Simulation summary

(11-20)-oriented Mn5Co6Ge surface [P-3m1]
functional: DFT (r2SCAN)
surface formation energy: 2.32 J m-2

YFe2Al [P63/mmc]
functional: DFT (r2SCAN)
E(lowest non-altermagnetic order) − E(lowest altermagnetic order): -29.7 meV per magnetic atom

Mo2Te3Se [P3m1]
functional: HSE06, with r2SCAN's spin-orbit correction
calculated absorber band gap in the cell: 0.97 eV

Fe3C-type Pd3Si, temperature: 300, doping: 20
functional: r2SCAN with spin-orbit coupling
n-type conductivity mass at 300 K and a doping level of 10²⁰ cm⁻³: 0.42 mₑ
transport effective mass of holes for p = 10²⁰ cm⁻³ at 300 K: 0.36 mₑ

NaInSe2 [R-3m]
functional: r2SCAN+rVV10
average volume per atom: 23.7 Å³ per atom
measured: volume = 23.79 Å³/atom (diffraction)

CdAlSbTe [R3m]
functional: DD-RSH-CAM with spin-orbit coupling
calculated band gap: 1.64 eV

(321)-oriented Cr3Si-type Ti3Pt surface
functional: DFT (r2SCAN)
electron work function: 3.68 eV

LaAsS3 [Pna21]
functional: DFT (r2SCAN)
magnetic moment per atom: 0.00 Bohr magnetons per atom